First-principles data

| compound | symmetry | case | measured | functional | remark | result |
|---|---|---|---|---|---|---|
| NbV3Co4Si4 | Pm | - | - | PET-OMat-S (machine-learned potential) | without LO-TO splitting | ω_max(Γ) 449 cm-1 |
| copper tin telluride (Cu2Sn2Te3) | P2_1/c | under 1 GPa | - | PBEsol | - | atomic volume 24 A^3/atom |
| yttrium zinc manganese oxide (Y2ZnMnO6) | C2/m | non-spin-polarized | - | PBEsol | - | E − EFM (FM-initialized reference) 1546 meV per Mn atom |
| BePb3S2Se2 | R3m | - | - | HSE06 | - | calculated band-gap energy 1.5 eV |
| HgN6 | P21/c | +1.5% biaxial strain in the (100) plane | - | rev-vdW-DF2 | - | unit-cell edge length a 3.832 Å; lattice constant b 16.74 Å; length of lattice vector c 8.059 Å; ρ_calc 3.961 g/cc; mean nearest-neighbour distance 1.308 Å; shortest bond length from N to its first coordination sphere 1.153 Å |
| layered LiCrO2 | R-3m | +1.6% uniaxial strain along [0001] | unstrained LiCrO2 (R-3m): a = 2.898, c = 14.423 Å | PBEsol | not the ground state | unit-cell edge length a 2.907 Å; length of lattice vector c 14.41 Å; ρ_calc 4.297 g/cc; mean nearest-neighbour distance 2.028 Å; shortest bond length from Li to its first coordination sphere 2.142 Å; maximum distance from Li to its first-shell neighbors 2.142 Å |
| intermetallic Ca2Cd3Cu2 | C2/m | biaxially strained by +1.6% in the (001) plane, cell otherwise fixed | - | PET-OMat-S (machine-learned potential) | - | energy relative to the unstrained structure 3.420 meV per atom; ⟨σ∥⟩ (tension positive) 1.467 GPa |
| intermetallic HfPdAg | I4mm | - | - | r²SCAN | - | density of electronic states g(E) within roughly 0.2 eV on either side of the Fermi level 0.337 states/eV per atom; Fermi velocity averaged over the Fermi surface 5.741 10⁵ m/s; Hill shear modulus 58.19 GPa; Hill-averaged Young's modulus 155.1 GPa; elastic stiffness coefficient c11 198.8 GPa; elastic stiffness coefficient c12 157.0 GPa |
| fct FePt | - | - | ordered moment = 2.8 μB (for Fe, by neutron diffraction, on a bulk sample) | LAK | not the ground state | density of electronic states g(E) within roughly 0.4 eV on either side of the Fermi level 0.742 states/eV per atom; maximum local spin moment 3.473 Bohr magnetons |
| titanium vanadium nitride (Ti3VN4) | Cmmm | biaxial ε∥ = -2.25%, (001) plane | - | rMS-RPBEl | - | density of electronic states g(E) within roughly 0.2 eV on either side of the Fermi level 0.457 states/eV per atom; energy relative to the unstrained structure 19.41 meV per atom; ⟨σ∥⟩ (tension positive) -14.30 GPa |
| Ti5Co4Ag | P4/mmm | - | - | SevenNet-l3i5 (machine-learned potential) | without LO-TO splitting | ω_max(Γ) 216 cm-1 |
| rubidium ruthenium iodide (Rb2RuI6) | Fm-3m | - | - | PBEsol+SOC | - | maximum local spin moment 1.157 Bohr magnetons; largest orbital moment magnitude on any atom 0.274 Bohr magnetons |